First-principles data

With r2SCAN+SOC, we obtain for a (100) slab of In2 Ti1 (Cmmm, orthorhombic) (6.3 Å film) a computed band gap of 0.00 eV.
Calculations on a (010) slab of Ca2 Cu1 Ni1 Sn4 (Amm2, orthorhombic) (6.5 Å film) with DFT-LDA yield a computed band gap of 0.00 eV.
Calculations on a (100) slab of Cs3 O4 Re1 (I-42m, tetragonal) (10.1 Å film) with HSE yield a computed band gap of 1.80 eV.
Calculations on Ba2Sr2P2O (I4/mmm) with sX-LDA yield a computed band gap of 0.87 eV.
With HSE, we obtain for a (001) slab of titanium arsenide (P213, cubic) (10.0 Å film) a computed band gap of 0.00 eV. When bulk TiAs (P63/mmc) is measured, the band gap is 0 eV (metallic, no gap).
Calculations on NbCuSn (Pnma) with r2SCAN+D3(BJ)-ATM yield a computed band gap of 0.00 eV.
Calculations on a slab model of the (101) surface of Pt1 V8 (about 11 Å thick ({310} on the underlying cubic axes), with Nb for the outermost V) with HSEsol yield a computed band gap of 0.00 eV.
With HISS+SOC, we obtain for a (010) slab of Mg2 O4 Zr1 (C2/m, monoclinic) (8.3 Å film) a computed band gap of 4.06 eV.
With GGA-PBEsol, we obtain for a slab model of the (010) surface of lead(IV) sulfide (about 10 Å thick, with Ge for the outermost Pb) a computed band gap of 0.00 eV.
With HISS, we obtain for a (100) slab of Co2 Ga2 Sr1 (I4/mmm, tetragonal) (6.2 Å film) a computed band gap of 0.00 eV.
Calculations on the (001) surface of SnGe5 (P21/m) (10.1 Å film, hydrogen-capped) with HISS yield a computed band gap of 0.86 eV.
Calculations on a (11-20) slab of Ge1 Mn1 Pt1 (P-6m2, hexagonal) (4.2 Å film) with HSE yield a computed band gap of 0.00 eV.
Calculations on C1 Hf4 N1 (I-4m2, tetragonal) with r²SCAN yield a computed band gap of 0.00 eV.
With r²SCAN, we obtain for a (010) slab of Bi2 Se1 Te2 (P21/m, monoclinic) (6.5 Å film) (remark: doubtful: the cell's symmetry or starting geometry may have kept it from a lower structure) a computed band gap of 0.48 eV. Experiment gives Bi2 Se1 Te2 (R-3m) a band gap of 0.3 eV (n-type).
Calculations on a (010) slab of O4 Pd1 Sr2 (Pbam, orthorhombic) (9.8 Å film) with r2SCAN+D3(BJ)-ATM yield a computed band gap of 0.97 eV.
With HISS, we obtain for a (001) slab of Ga1 Te1 Y2 (Cmcm, orthorhombic) (8.2 Å film) a computed band gap of 0.00 eV.
With AM05, we obtain for the (101) surface of ZrCo2Ni4 (I4/mmm) (3.7 Å film) a computed band gap of 0.00 eV.
Calculations on a slab model of the (110) surface of Mo2 Ti1 (about 11 Å thick, with Ta for the outermost Ti) with SOGGA yield a computed band gap of 0.00 eV.
With vdW-DF-cx, we obtain for a (001) slab of La3 Pt2 Si4 (C2/m, monoclinic) (8.3 Å film) a computed band gap of 0.00 eV.
With HSE, we obtain for a (110) slab of Ru4 V5 W1 (P4/mmm, tetragonal) (8.5 Å film) a computed band gap of 0.00 eV.
Calculations on the (110) surface of GeSi2 (I41/amd) (12.4 Å film, hydrogen-capped) with HSE12s yield a computed band gap of 1.66 eV.
Calculations on the (010) surface of Mg2CdHgSe4 (Cm) (8.6 Å film) with HSE yield a computed band gap of 2.57 eV.
Calculations on KGeH3 (P21/m) with HSE yield a computed band gap of 3.18 eV.
Calculations on ordered KI0.25Cl0.75 (Pm-3m, cubic) with MS2 yield a computed band gap of 5.32 eV.
Calculations on a slab model of the (101) surface of Ag2 In1 (about 8 Å thick ({610} on the underlying cubic axes), with Bi for the outermost In) with HISS yield a computed band gap of 0.00 eV.
With GW (G₀W₀@HSE06), we obtain for Br1 Cl1 Cs2 F12 (R-3, rhombohedral) a computed band gap of 7.34 eV.
With GGA-PBEsol, we obtain for O6 Ta2 W1 (P42/mnm, tetragonal) a computed band gap of 0.00 eV.
With r²SCAN, we obtain for wurtzite GaAs (P63mc) a computed band gap of 0.93 eV. In the lab, GaAs (F-43m) shows a band gap of 1.42 eV (300 K).
With GGA-PBEsol, we obtain for ordered Si1.5Ge0.5C (Cm, monoclinic) a computed band gap of 0.00 eV.
With GGA-PBEsol, we obtain for a (110) slab of In2 O7 Ti2 (C2/m, monoclinic) (5.2 Å film) a computed band gap of 2.83 eV.
With HSE, we obtain for a (100) slab of Co1 Ge2 Hf2 (P4/mbm, tetragonal) (6.2 Å film) a computed band gap of 0.00 eV.
With HSE, we obtain for Al4 As2 Cd1 P2 S1 (Pm, monoclinic) a computed band gap of 2.16 eV.